Formula	Space group	Case	Method	Remark	Result	expt.
Cs<sub>3</sub>TlCl<sub>4</sub>	I4/mmm	-	r2SCAN+D3(BJ)-ATM	-	average electron effective mass 0.81 m₀	-
NbCo3Al2	P4/mmm	-	DFT (r2SCAN)	-	lattice parameter a 2.782 Å; unit cell dimension c 9.400 Å; ρ 7.386 g/cm3; average nearest-neighbor distance 2.475 Å; d<sub>min</sub>(Nb–first shell) 2.678 Å; maximum distance from Nb to its first-shell neighbors 2.782 Å	-
CsRb<sub>3</sub>C<sub>4</sub>N<sub>4</sub>	Fmm2	-	hybrid DFT (HSE06)	-	calculated electronic band gap 6.82 eV	-
TlYTe<sub>2</sub>	R3m	lattice parameters set to TlBiTe<sub>2</sub> values	BLYP	-	calculated direct gap E<sub>g</sub>,dir 1.793 eV	-
ScTi<sub>2</sub>Fe<sub>3</sub>	P4/mmm	-	r2SCAN+rVV10	-	cell volume per atom 13.2 Å³/atom	-
InGaPSb	P3m1	-1% biaxial strain in the (0001) plane	PET-OMat-S (machine-learned potential)	-	cell volume per atom 28.0 Å³/atom	-
KNaBaSn	F-43m	-	r2SCAN+D3(BJ)	-	E<sub>form</sub> -0.42 eV atom⁻¹	-
TiSn<sub>3</sub>C<sub>4</sub>	P3m1	-	DFT (r2SCAN)	doubtful	directionally averaged lattice thermal conductivity κ<sub>L</sub> at 300 K 84.37 W/(m·K); c-axis component of the lattice thermal conductivity tensor at 300 K 49.64 W/(m·K); κ<sub>l</sub>,avg (300 K, no isotope scattering) 116.6 W/(m·K)	-
Hf<sub>2</sub>PtS<sub>6</sub>	P-3m1	uniaxially strained by +2% along [11-20]	r2SCAN+D3(BJ)	-	lowest zone-center optical phonon frequency (negative if imaginary) 21.16 cm⁻¹	-
NaCaMgInBr<sub>6</sub>	R3	-	hybrid DFT (HSE06)	-	E<sub>form</sub> -1.65 eV atom⁻¹	-
NdPt<sub>2</sub>	Fd-3m	-	hybrid DFT (HSE06)	-	net spin moment 1.24 μB/atom	saturation moment per atom 0.703 μB
TiRh<sub>2</sub>	Cmmm	-	HISS	-	cell volume per atom 13.9 Å³/atom	-
ordered In<sub>0.5</sub>Ga<sub>0.5</sub>N	P3m1	-	WC	-	calculated direct gap E<sub>g</sub>,dir 0.311 eV	In0.5Ga0.5N (alloy, wurtzite, P63mc): band gap 1.75 eV (film, 295 K, optical absorption)
Cu2CoSiSe4	I-42m	-	SevenNet-l3i5 (machine-learned potential)	-	Hill-averaged shear modulus G<sub>H</sub> 21.33 GPa; VRH Young's modulus 57.56 GPa; highest phonon frequency at q = 0 for the cell used in the calculation 364.0 cm⁻¹; isotropic Poisson ratio (VRH) 0.349; polycrystalline longitudinal sound velocity 4.208 km/s; shear sound speed (polycrystalline) 2.027 km/s	-
Mg<sub>3</sub>Zn<sub>2</sub>In	P4/mmm	-	DFT (PBEsol)	-	bulk resistivity × MFP, c direction 7.456 10⁻¹⁶ Ω m²	-
Hf<sub>3</sub>C<sub>2</sub>N	P-3m1	-	DFT (r2SCAN)	-	lattice parameter a 3.258 Å; unit cell dimension c 7.978 Å; ρ 12.99 g/cm3; average nearest-neighbor distance 2.281 Å; d<sub>min</sub>(N–first shell) 2.325 Å; maximum distance from N to its first-shell neighbors 2.325 Å	-
ZrTiC	C2/m	-	DFT (r2SCAN)	-	λ<sub>ep</sub> 0.398; electron mean free path at 300 K 4.449 nm	-
thallium niobate (TlNbO<sub>3</sub>)	P4mm	-	DFT (r2SCAN)	-	E<sub>form</sub> -2.34 eV atom⁻¹	-
InAl<sub>6</sub>Sb<sub>3</sub>As<sub>4</sub>	C2/m	pressurized to 2 GPa	MACE-MPA-0 (machine-learned potential)	-	cell volume per atom 20.8 Å³/atom	-
2H-molybdenum ditelluride	-	uniaxially strained by +2.25% along [1-100]	rev-vdW-DF2	-	lattice parameter a 3.605 Å; unit cell dimension c 14.04 Å; ρ 7.486 g/cm3; average nearest-neighbor distance 2.739 Å; d<sub>min</sub>(Te–first shell) 2.739 Å; maximum distance from Te to its first-shell neighbors 2.755 Å	unstrained MoTe2 (2H, P63/mmc): a = 3.521, c = 13.966 Å (XRD); unstrained MoTe2 (hexagonal, P63/mmc): density 7.7 g/cm³ (298 K)
Zn<sub>6</sub>TeS<sub>4</sub>Se	Cm	-	DFT (PBEsol)	-	cell volume per atom 21.0 Å³/atom	-
Au<sub>3</sub>CuAg<sub>2</sub>	C2/m	uniaxially strained by +1.5% along [010]	EAM (force field)	-	cell volume per atom 16.1 Å³/atom	-
In<sub>4</sub>NP<sub>3</sub>	R3m	+2% (0001) biaxial strain	HSEsol	-	calculated electronic band gap 0.00 eV	-
InMnGaF<sub>6</sub>	P312	+1.5% (0001) biaxial strain	AM05	-	net spin moment 0.56 μB/atom	-